{"compound": "Au2 Ti1", "space_group": "I4/mmm", "system": "without spin polarization", "method": "r²SCAN", "volume per atom [Å^3/atom]": 17, "measured": "Au2 Ti1 (I4/mmm): volume = 16.74 Å³/atom (diffraction)"}
{"compound": "B3 Ba3 In1 O9", "space_group": "R3̄", "method": "HSE", "volume per atom [Å^3/atom]": 14}